Calculated properties

Within PBEsol, WCu<sub>5</sub> (P6<sub>3</sub>22) is found to have an atomic volume of 12.2 Å³ per atom.
Within PBE, ordered Mg<sub>0.8</sub>Zn<sub>0.2</sub>S (C2/m) is found to have an atomic volume of 17.6 Å³ per atom.
Zn<sub>3</sub>Cd<sub>2</sub>HgS<sub>6</sub> (Pm) was studied in MS2, where its atomic volume equals 22.4 Å³ per atom.
BiSb<sub>3</sub>SeTe<sub>5</sub> (P1) was studied in revPBE+D3(BJ), where its atomic volume equals 30.1 Å³ per atom.
NaBi<sub>3</sub> (P6<sub>3</sub>/mmc) was studied in AM05, where its atomic volume equals 30.2 Å³ per atom.
SnGeSb4Te4S4 (Cm) was studied in rev-vdW-DF2, where its atomic volume equals 28.4 Å³ per atom.
ZnSnP<sub>2</sub> (Fdd2) was studied in PBEsol, where its atomic volume equals 22.3 Å³ per atom.
Within r²SCAN, Cd<sub>3</sub>SSe<sub>2</sub> (Cmc2<sub>1</sub>) is found to have an atomic volume of 27.7 Å³ per atom.
ZrTaC2 (P4/mmm) was studied in PET-OMAD-S (machine-learned potential), where its atomic volume equals 11.7 Å³ per atom.
V<sub>4</sub>GaS<sub>8</sub> (F-43m) was studied in SevenNet-l3i5 (machine-learned potential), where its atomic volume equals 17.7 Å³ per atom. As measured, V4GaS8 (F-43m) has a volume of 17.34 Å³/atom (diffraction).
ordered SnS<sub>0.5</sub>Se<sub>1.5</sub> (P2/m) was studied in PBE+D3(BJ), where its atomic volume equals 24.9 Å³ per atom.
Within PBE, Al<sub>3</sub>InP<sub>2</sub>As<sub>2</sub> (Fmm2) is found to have an atomic volume of 23.4 Å³ per atom.